* cubic niobium iron sulfide Nb4FeS8 [F-43m, No. 216]: PET-OMat-S (machine-learned potential) (remark: without LO-TO splitting) highest Γ-point phonon frequency 404 cm-1
* rhombohedral Mg2TiGeO6 [R3, No. 146]: DFT-PBE (remark: without LO-TO splitting) highest Γ-point phonon frequency 679 cm-1
* HfZrCN [P4/mmm], at 3 GPa: DFT-PBEsol (remark: without LO-TO splitting) highest Γ-point phonon frequency 558 cm-1
* orthorhombic AlInAsSb [Pmm2, No. 25], in the unit cell of AlInPSb: DFT-PBEsol (remark: without LO-TO splitting) highest Γ-point phonon frequency 342 cm-1
* trigonal ZrSi3C4 [P3m1, No. 156]: MACE-MPA-0 (machine-learned potential) (remark: without LO-TO splitting) highest Γ-point phonon frequency 779 cm-1
* rhombohedral PbZnSeTe [R3m, No. 160], in the unit cell of CdZnSeTe: DFT (LDA) (remark: without LO-TO splitting) highest Γ-point phonon frequency 250 cm-1
* PbSi5C3Ge3 [P3m1]: SevenNet-0 (machine-learned potential) (remark: doubtful: it relaxed to a cell whose proportions differ from the given one's by over 8%; without LO-TO splitting) highest Γ-point phonon frequency 825 cm-1
* tetragonal SiGe [I-4m2, No. 119], under biaxial strain of -0.8% in the (001) plane: DFT-PBEsol (remark: without LO-TO splitting) highest Γ-point phonon frequency 476 cm-1; vs observed: Si0.5Ge0.5 (diamond-type random alloy, Fd-3m): highest zone-centre phonon 490 cm⁻¹ (film, 300 K, Raman scattering)
* cubic tin nitride Sn3N4 [I-43d, No. 220]: DFT-r2SCAN (remark: without LO-TO splitting) highest Γ-point phonon frequency 728 cm-1
* hexagonal GeHfO4 [P6_3mc, No. 186]: MACE-MPA-0 (machine-learned potential) (remark: without LO-TO splitting) highest Γ-point phonon frequency 915 cm-1
* tetragonal GeSc2Te4 [I-4m2, No. 119]: SevenNet-l3i5 (machine-learned potential) (remark: without LO-TO splitting) highest Γ-point phonon frequency 183 cm-1
* trigonal indium gallium selenide InGa3Se4 [P3m1, No. 156]: PBE+D3(BJ) (remark: without LO-TO splitting) highest Γ-point phonon frequency 303 cm-1
* rhombohedral yttrium oxide Y2O3 [R3m, No. 160]: DFT-PBEsol (remark: without LO-TO splitting) highest Γ-point phonon frequency 573 cm-1; vs observed: Y2O3 (Ia-3): highest zone-centre phonon 592 cm⁻¹ (powder, Raman)
* In3GaSe3S [P3m1]: SevenNet-0+D3(BJ) (machine-learned potential) (remark: without LO-TO splitting) highest Γ-point phonon frequency 272 cm-1
* cubic intermetallic TaMo [Pm-3m, No. 221]: DFT-PBE (remark: without LO-TO splitting) highest Γ-point phonon frequency 221 cm-1
* SnCd2SeTe2 [Imm2]: SevenNet-0 (machine-learned potential) (remark: without LO-TO splitting) highest Γ-point phonon frequency 110 cm-1
* SnGe [P63mc], +1.2% uniaxial strain along [0001]: DFT (LDA) (remark: without LO-TO splitting) highest Γ-point phonon frequency 239 cm-1
* TiSn3O8 [Immm], -4.5% uniaxial strain along [100]: rigid-ion Morse (force field) (remark: without LO-TO splitting) highest Γ-point phonon frequency 890 cm-1
* wurtzite BP [P63mc], +1% biaxial strain in the (0001) plane: DFT-PBE (remark: without LO-TO splitting) highest Γ-point phonon frequency 780 cm-1; vs observed: unstrained BP (zinc blende, F-43m): highest zone-centre phonon 794 cm⁻¹ (300 K, Raman scattering)
* trigonal Al3As2Sb [P3m1, No. 156]: PET-OMAD-S (machine-learned potential) (remark: without LO-TO splitting) highest Γ-point phonon frequency 354 cm-1
* rhombohedral Sn2SeTe [R-3m, No. 166], in the unit cell of Pb2SeTe: PET-OMAD-S (machine-learned potential) (remark: without LO-TO splitting) highest Γ-point phonon frequency 108 cm-1
* anatase-type SnO2 [I41/amd]: DFT-PBE (remark: without LO-TO splitting) highest Γ-point phonon frequency 698 cm-1; vs observed: SnO2 (rutile, P42/mnm): highest zone-centre phonon 776 cm⁻¹ (B2g Raman)
* cubic NbC, under biaxial strain of -1.6% in the (001) plane: MEAM (force field) (remark: without LO-TO splitting) highest Γ-point phonon frequency 553 cm-1; vs observed: unstrained NbC (Fm-3m): zone-centre TO phonon 17 THz, or 567 cm⁻¹ (zone-centre optical mode, TO and LO not distinguished)
* tetragonal lanthanum ruthenium aluminum oxide La2RuAlO6 [P4/mmm, No. 123]: PET-OMat-S (machine-learned potential) (remark: without LO-TO splitting) highest Γ-point phonon frequency 723 cm-1